First-principles data

HSE06 hybrid DFT predicts that Sr$_{2}$LaRu$_{3}$O$_{9}$ (#164) has a total magnetic moment per atom of 0.33 μ_B/atom.
r2SCAN meta-GGA predicts that CdSiAs$_{2}$ (#115) has a lowest optical-branch frequency at the BZ center (negative for an imaginary mode) of 54.60 cm^-1, an average lattice thermal conductivity at 300 K of 10.43 W/m·K, a basal-plane (⊥ c) lattice thermal conductivity at T = 300 K of 11.99 W/m·K, a κ$_{L}$ along the c axis at 300 K of 7.313 W/m·K and a Tr(κ$_{L}$)/3 at 300 K with zero isotopic mass variance of 10.68 W/m·K.
DFT (PBEsol) gives Zn$_{3}$SbI$_{3}$ (#6) (remark: doubtful) a direction-averaged optical dielectric constant of 6.544 and a zero-frequency electronic refractive index (directional average) of 2.558.
rSCAN predicts that ScInN2 (P4/nmm) has a reciprocal of the direction-averaged inverse hole effective mass of 0.509 m0.
r2SCAN meta-GGA gives Sc$_{3}$GeTe$_{2}$ (#71) a DOS near E$_{F}$ (about ±0.2 eV) of 0.402 states/eV per atom.
vdW-DF predicts that Mg$_{3}$SnTe$_{4}$ (#123) has a cell volume per atom of 30.3 Å³/atom.
PET-MAD-S 1.6+D3(BJ) (machine-learned potential) predicts that chalcopyrite CdSnSb$_{2}$ (biaxial ε$_{∥}$ = -2.4%, (100) plane) has a strain energy E$_{s}$ of 6.874 meV/atom and an average in-plane stress (tensile positive) of -1.354 GPa.
DFT (PBEsol) predicts that MnFe$_{2}$Si (#225) (applied [110]–[001] shear of +3.6%) has a lowest optical-branch frequency at the BZ center (negative for an imaginary mode) of 242.8 cm^-1.
When FeRh2Sb (phase not stated) is measured, the saturation moment per atom is 0.7 μB (77 K, in 7 kOe). HSE06 hybrid DFT gives tetragonal Heusler FeRh$_{2}$Sb a total magnetic moment per atom of 0.89 μ_B/atom.
r2SCAN meta-GGA gives Sc$_{2}$BiAsO$_{6}$ (#160) a total (electronic + ionic) dielectric constant of 12.5.
DFT (PBEsol) gives La2CSe (P63/mmc) a formation energy per atom of -0.96 eV/atom.
DFT (PBEsol) gives K$_{2}$BaTa$_{2}$O$_{7}$ (#139) an electron effective mass of 0.43 m0.
r2SCAN meta-GGA gives Cd7S4Te3 (R3m) a formation energy per atom of -0.67 eV/atom.
HSE06 hybrid DFT gives Rb$_{2}$LiIrI$_{5}$Br (#8) (remark: doubtful: it includes the strain energy of another functional's geometry) an excess enthalpy over a mechanical mixture of P$\bar{3}$m1 Rb$_{2}$LiIrBr$_{6}$ and P$\bar{3}$m1 Rb$_{2}$LiIrI$_{6}$ of 1.831 meV/atom.
DFT (PBEsol) predicts that Rb2PoBr6 (I4/m) has an electron effective mass of 0.53 m0.
rMS-RPBEl predicts that InGa2 (I4/mmm) (on the lattice of InSn2) (remark: doubtful) has a DOS near E$_{F}$ (about ±0.2 eV) of 0.556 states/eV per atom and an average electron speed at the Fermi level of 8.755 10⁵ m/s.
WC predicts that L12 TiCo$_{3}$ (#221) has a DOS near E$_{F}$ (about ±0.2 eV) of 1.224 states/eV per atom, an average electron speed at the Fermi level of 2.338 10⁵ m/s, a spin polarization ratio near the Fermi energy of -59.94 % and a maximum site-projected spin moment of 1.058 μB.
HSE03 gives KBC (#187) a computed E$_{g}$^dir of 1.467 eV.
r2SCAN meta-GGA predicts that ordered ZnS$_{0.6}$Se$_{0.2}$Te$_{0.2}$ (#160) (biaxial ε$_{∥}$ = +3%, (10$\bar{1}$0) plane) has a cell volume per atom of 22.7 Å³/atom.
PET-OMAD-S+D3(BJ) (machine-learned potential) gives ordered In$_{0.8}$Ga$_{0.2}$N (#44) (remark: without LO-TO splitting) an ω$_{max}$(Γ) of 627 cm^-1.
When unstrained InP (zinc blende, F-43m) is measured, the highest zone-centre phonon is 305 cm⁻¹ (single crystal, 300 K, Raman scattering). Vashishta (force field) predicts that WZ InP (applied [11$\bar{2}$0]–[0001] shear of +1.5%) (remark: without LO-TO splitting) has an ω$_{max}$(Γ) of 356 cm^-1.
DFT (PBEsol) predicts that ordered In$_{0.5}$Ga$_{0.5}$B$_{2}$N$_{3}$ (#8) (remark: without LO-TO splitting) has an ω$_{max}$(Γ) of 1306 cm^-1.
PET-MAD-S 1.6 (machine-learned potential) gives ordered In$_{0.5}$Al$_{0.5}$S (#15) (with the lattice vectors of InAlSe$_{2}$) a lowest optical-branch frequency at the BZ center (negative for an imaginary mode) of 25.55 cm^-1.
LC-ωPBE gives Li2RbSb (R3m, no. 160) a computed band gap E$_{g}$ of 4.70 eV.
SCAN0 predicts that CaGeTe$_{2}$ (#166) has a computed band gap E$_{g}$ of 2.83 eV.
DFT (PBEsol) gives Al3GaO4 (P1) (+2.4% uniaxial strain along [001]) a cell volume per atom of 15.0 Å³/atom.
DFT (PBEsol) gives CaGd$_{2}$InS (#123) (remark: not the ground state) a C13 of 10.96 GPa, a C33 of 123.6 GPa, a C44 of 21.47 GPa, a maximum site-projected spin moment of 6.955 μB, a VRH Poisson's ratio of 0.239 and a polycrystalline longitudinal sound velocity of 4.110 km/s.
DFT-LDA gives Mg$_{2}$V$_{2}$O$_{7}$ (#12) (-1.5% equibiaxial strain in (100), other strain components zero) a computed E$_{g}$^dir of 2.672 eV.
LAK predicts that LaNiGa3 (I-4m2) has a DOS near E$_{F}$ (about ±0.2 eV) of 0.468 states/eV per atom.
HSE12 predicts that Fe2Co (P-3m1) has a total magnetic moment per atom of 2.67 μ_B/atom.
Measurements on Ba2LaRuO6 (P-1) at ambient pressure find a volume of 15.59 Å³/atom (diffraction). r2SCAN meta-GGA predicts that Ba2LaRuO6 (P-1) (under 4 GPa) (remark: not the ground state) has a cell volume per atom of 15.2 Å³/atom.
Measurements on unstrained LiTaO3 (R3c) find a smallest direct gap of 4.9 eV (298 K). DFT (PBEsol) gives ferroelectric LiTaO3 (R3c) (-0.8% biaxial strain in the (10-10) plane) a computed E$_{g}$^dir of 3.839 eV.